DFT results

Compound; Space group; Theory; Result; observed
zirconium iron selenide (Zr6FeSe2); P-62m, no. 189; DFT (r2SCAN); density of states at the Fermi energy 0.54 per eV per atom; -
Ba8As5I; I-4; hybrid DFT (HSE06); "computed min. direct gap 1.67 eV; computed E_g (with SOC) 1.60 eV; computed minimum vertical band gap in the presence of SOC 1.60 eV"; -
Yb-Mg-Bi compound YbMg2Bi2; P-3m1, no. 164; hybrid DFT (HSE06); computed band-gap energy 0.81 eV; band gap 0.3 eV (powder, thermal gap from Arrhenius fit of intrinsic resistivity)
TiNbSn; I4/mmm; DFT (r2SCAN); formation energy from the elements -0.29 eV per atom; -
potassium cerium uranium sulfide (K3CeU2S6); C2/m, no. 12; r²SCAN+rVV10; "hole effective density of states (Nv) at 300 K 3.6e+20 cm^-3; valence-band separation E_v1 − E_v2 within the VBM spin channel 0.00 eV; energy separation between the spin-up and spin-down valence-band maxima 2.72 eV"; -
L12 Ni3Pt; Pm-3m; DFT (r2SCAN); "real relative permittivity (n² − k²) at 633 nm -14; imaginary dielectric function ε_2(633 nm) 24"; -
MgICl; C2/m, no. 12; r²SCAN+rVV10; "distance to the convex hull 21 meV per atom; cohesive energy E_c 3.23 eV per atom; mass density 3.65 g cm⁻³; ΔH_f (incl. SOC) -1.695 eV per atom"; -
orthorhombic LiTiO(PO4); -; DFT (r2SCAN); "titanium 3d occupation number per atom 2.0; occupied Ti 3d band center relative to the valence band maximum -3.03 eV; phosphorus 3p occupation number per atom 1.0; occupied P 3p band center relative to the valence band maximum -5.25 eV; oxygen 2p occupation number per atom 5.0; occupied O 2p band center relative to the valence band maximum -2.63 eV"; -